Computed values

O2PbTl2 (space group P-3m1) / GGA-PBEsol / mean atomic volume 20.4 Å3/atom
GeKPrSe4 (space group P21) / GGA-PBE / mean atomic volume 31.2 Å3/atom [measured: volume = 29.20 Å³/atom (298 K, diffraction)]
CaH6Li2Sr (space group R32) / r2SCAN+rVV10 / mean atomic volume 10.2 Å3/atom
AsCa3N (space group Pm-3m) / r2SCAN+rVV10 / mean atomic volume 21.1 Å3/atom [measured: AsCa3N (Pnma): volume = 21.59 Å³/atom (diffraction)]
Ag2PtI6 (space group P-31m) / r2SCAN+D4 / mean atomic volume 35.2 Å3/atom
AgO5Rb3Sn (space group P-1) / r2SCAN+rVV10 / mean atomic volume 19.8 Å3/atom
CoGe2Mn (space group P21) / r²SCAN / mean atomic volume 13.0 Å3/atom
Ge7Ir3 (space group Im-3m), ISPIN = 1 / r²SCAN / mean atomic volume 16.5 Å3/atom
NaOH (space group P4/nmm) / r2SCAN+rVV10 / mean atomic volume 10.1 Å3/atom [measured: NaOH (P21/m): volume = 10.98 Å³/atom (diffraction)]
Cl6NaTl2Y (space group R-3) / r2SCAN+rVV10 / mean atomic volume 28.1 Å3/atom
LaMn2Ge2 (space group I4/mmm) / GGA-PBEsol / mean atomic volume 17.5 Å3/atom
B4ReTaW2 (space group Pmm2) / r²SCAN / mean atomic volume 10.4 Å3/atom